Calculated properties

r2SCAN predicts that MnSi2 in P4/mmm has a magnetic moment per atom of 0.00 μB per atom. r2SCAN+D4 predicts that Ga2Ac2Te in R-3m (remark: without scattering by electrons; metallic, and in good metals electrons carry most of the heat; the lattice part leaves out scattering by electrons, so may be too high) has a κph,a (300 K, r2SCAN BTE) of 6.03 W m⁻¹ K⁻¹, a lattice thermal conductivity along the b axis at 300 K (BTE, r2SCAN) of 6.03 W m⁻¹ K⁻¹, a lattice thermal conductivity along [001] at 300 K obtained by solving the BTE with r2SCAN force constants of 5.87 W m⁻¹ K⁻¹, an isotope-pure κph at T = 300 K, averaged over directions (BTE, r2SCAN) of 6.03 W m⁻¹ K⁻¹ and a maximum directional lattice thermal conductivity at 300 K from the Boltzmann transport equation with r2SCAN of 6.03 W m⁻¹ K⁻¹. HSE06 gives Ag3SbTe3 in R-3 a calculated min. direct gap of 1.14 eV. r2SCAN gives La8Ru3Ir2 in C2/m a magnetic moment per atom of 0.00 μB per atom. r2SCAN gives PbCa2SiN4 in I-42m a bulk modulus B0 of 114 GPa. r2SCAN predicts that hexagonal SnMn3 has a maximum on-site magnetic moment of 3.90 μ_B, a net magnetization of 0.00 T, a Fermi-level spin polarization magnitude of 0.00 % and an energy advantage of parallel spin alignment over the best alternative arrangement of -37 meV per magnetic atom. When SnMn3 (P63/mmc) is measured, the ordered moment is 3 μB (hexagonal, AB-stacked breathing kagome, for Mn, neutron diffraction). r2SCAN, of the electrons alone, at long wavelengths gives Ga2SeS in P-3m1 a birefringence Δn of 0.350 and a refr. index of 2.508. PBEsol+U+V (U and V by linear response) gives mcbirneyite (V2Cu3O8) (element: Cu) a largest atomic magnetic moment from PBEsol+U+V of 0.75 μ_B. HSE06 gives Ce3GeO8 in I-42m a calculated min. direct gap of 3.41 eV. HSE06 predicts that WBi14O24 in P1 has a calculated bandgap of 3.99 eV. r2SCAN predicts that Ga5As3Te3 in Pmm2 has a mean atomic volume of 26.6 Å³ per atom. r2SCAN+rVV10 gives Ti2AsTe2 in R-3m a shear modulus G of 28 GPa and a Young's modulus of 69 GPa. HSE06+D3 predicts that TlBiS2 in R-3m has a mean atomic volume of 25.8 Å³ per atom. In experiments on TlBiS2 (R-3m), the volume is 26.59 Å³/atom (295 K, diffraction). r2SCAN predicts that In5P3S3 in Cm has an enthalpy of formation of -0.52 eV/atom. r2SCAN gives the (131) surface plane of Sc6Se5S in C2/m an E_vac − EF of 2.93 eV. r2SCAN gives Ga6Ba5O14 in Cmc2_1 a density of 5.45 g/cm^3, a signed distance to the hull of all other phases (positive above) of 42 meV atom⁻¹ and a cohesion energy of 5.18 eV/atom.